Simulation summary

When NaGa$_4$ [I4/mmm] (+1% [001] uniaxial strain, lateral dimensions fixed) is calculated with AM05, the calculated band gap is 0.0 eV.
We ran DFT (PBE) on VNiSi [F-43m] (constrained to the TaNiSi lattice) and found that its bulk modulus is 103 GPa.
We ran DFT (PBE) on scandium niobate (ScNbO$_4$) [P-4m2] (at 4 GPa) and found that its calculated smallest direct gap is 2.176 eV. Measurements on ScNbO4 (monoclinic wolframite-type, P2/c) at ambient pressure find a band gap of 4.8 eV (powder, UV-vis diffuse reflectance).
When CoNbSi$_2$ [Pmmm] is calculated with DFT (PBE), the lowest optical phonon at the zone centre (negative if imaginary) is -150.7 cm⁻¹.
When Hf$_2$TiO$_6$ [Immm] is calculated with DFT (PBEsol) (remark: doubtful), the electron effective mass is 2.53 m_e.
We ran DFT-LDA on stannite Cu$_2$CdSnTe$_4$ (at 1.5 GPa) and found that its volume is 28 Å³/atom.
We ran DFT-LDA on zinc silicon nitride (ZnSiN$_2$) [R-3m] (remark: without LO-TO splitting) and found that its highest zone-center phonon is 740 cm-1.
We ran EAM (force field) on Mo$_3$Al [Fm-3m] and found that its volume is 16 Å³/atom.
We ran DFT (PBEsol) on SrCaTa$_2$O$_6$ [Amm2] (constrained to the SrCaRu$_2$O$_6$ lattice) and found that its mean distance to the nearest neighbour is 2.084 Å and its mean distance from the Ta site to its 6 nearest neighbours is 2.035 Å.
We ran MACE-MPA-0 (machine-learned potential) on K$_2$SbNbO$_6$ [P4/mmm] and found that its lowest optical phonon at the zone centre (negative if imaginary) is -146.4 cm⁻¹.
We ran HSE06@PBE on MgCd$_2$O$_3$ [P-3m1] and found that its calculated smallest direct gap is 1.876 eV.
When RbAu3NI [P3m1] is calculated with PET-OMAD-S (machine-learned potential) (remark: without LO-TO splitting), the highest zone-center phonon is 514 cm-1.